[PET-MAD-S 1.6 (machine-learned potential)] monoclinic FrRb2I2Br (space group Cm, no. 8): heat of formation = -1.9 eV atom⁻¹
[r²SCAN] hexagonal MgAu2Al (space group P63/mmc, no. 194): intrinsic resistivity at 300 K = 6 μΩ cm
[HSE06] K4PdPtS4 (space group Cm) (remark: doubtful: it includes the strain energy of another functional's geometry): ΔH_mix relative to K2PdS2 (Cmc21) and K2PtS2 (Cmc21) = 0.042 meV per atom
[r²SCAN] orthorhombic PbCd3Se3Te (space group Pmm2, no. 25), biaxially strained by -3% in the (010) plane: unit-cell edge length a = 4.344 angstrom, lattice parameter b = 9.513 angstrom, unit-cell parameter c = 6.247 angstrom, density = 5.846 g/cm^3, average nearest-neighbour interatomic distance = 2.698 angstrom, shortest Se–X distance (X in the first shell) = 2.627 angstrom
[PBEsol] hexagonal BaO (space group P63mc, no. 186) (remark: doubtful: two programs disagree under PBEsol): static relative permittivity = 21 [observed: BaO (Fm-3m): static permittivity = 34 (dielectric measurement up to radio frequencies)]
[HSE12s] tetragonal MnCoGa (space group I4mm, no. 107) (remark: doubtful): average volume per atom = 15 Å³ per atom
[PBEsol] triclinic MgHgSn2As3P (space group P1, no. 1), biaxially strained by +2.25% in the (001) plane: average volume per atom = 27 Å³ per atom
[HSE06] tetragonal Mg2ZrIn (space group P4/mmm, no. 123): softest optical mode frequency at q = 0 (negative if unstable) = 83.77 cm⁻¹
[HSE06] orthorhombic CdZn3Te2Se2 (space group Pmm2, no. 25): heat of formation = -0.7 eV atom⁻¹
[PET-OMat-S (machine-learned potential)] In5Sb3Te3 (space group Pmm2): average volume per atom = 38 Å³ per atom
[SG4] rhombohedral Zn5S2Se2Te (space group R3m, no. 160) (remark: doubtful: the gap is so narrow that the bands may be inverted): hole effective mass mh* harmonically averaged over directions = 0.253 m_e
[r²SCAN] bixbyite Ga2O3: calculated smallest direct gap = 3.360 eV [observed: Ga2O3 (β, C2/m): smallest direct gap = 4.9 eV (ARPES)]